Computed values

With HSE06@PBE, we obtain for a sheet of Ge2SSe [P21/m] (2 layers) an IP of 4.86 eV. As measured, Ge2SSe (alloy, Pnma) has an ionisation energy of 5.6 eV (XPS).
With PET-MAD-S 1.6 (machine-learned potential), we obtain for the (010) surface plane of ordered Hf0.5Ti1.5N [Amm2] (13.9 Å thick layer) a surface energy σ of 2.32 J m-2.
With AM05, we obtain for a neutral Ti vacancy (site 1 of 2) in Ti4Si3Ge [P2/m] (32-atom cell) an electronic DOS in a window of about ±0.4 eV centered on the Fermi energy of 0.626 states/eV per atom.
Calculations on thallium indium zirconium oxide (TlInZr2O6) [Amm2] with MACE-MPA-0 (machine-learned potential) yield a formation energy from the elements of -2.39 eV atom⁻¹.
Calculations on a sheet of Sb2SeTe2 [R3m] (1 layer) with r2SCAN+D4 (remark: doubtful) yield an IP of 5.56 eV.
Calculations on indium aluminum antimonide (InAl2Sb3) [Imm2] with PET-OMat-S (machine-learned potential) yield an average volume per atom of 32.1 Å³ per atom.
Calculations on ordered GaP0.5Sb0.5 [Pmn2_1] with MACE-MPA-0+D3(BJ) (machine-learned potential) yield an average volume per atom of 24.3 Å³ per atom.
Calculations on B11SiAs2 [C2/m] (dopants close together) with DFT-r2SCAN yield a shortest Si–Si distance of 2.210 Å.
With DFT-PBE, we obtain for YInZn2Si2N6 [P1] (remark: doubtful: it includes the strain energy of another functional's geometry) a formation energy from the elements of -0.69 eV atom⁻¹.
Calculations on rutile molybdenum(IV) oxide with RPBE (remark: doubtful: the run may have ended in a false, metastable or unconverged electronic or spin state) yield a net spin moment of 0.00 μ_B/atom.
Calculations on MgCdB4H16 [Cmm2] with DFT-r2SCAN yield a formation energy from the elements of -0.13 eV atom⁻¹.
Calculations on intermetallic NaPd3 [I4/mmm] with PET-OMat-S (machine-learned potential) yield a formation energy from the elements of 0.00 eV atom⁻¹.